Ca2NF (I41/amd): calculated and measured properties

Lattice constant c
- measured: 10.516 Å (single crystal, single-crystal diffraction)
- calculated, r2SCAN meta-GGA: 10.28 Å

Lattice constant a
- measured: 4.902 Å (single crystal, single-crystal diffraction)
- calculated, r2SCAN meta-GGA: 4.878 Å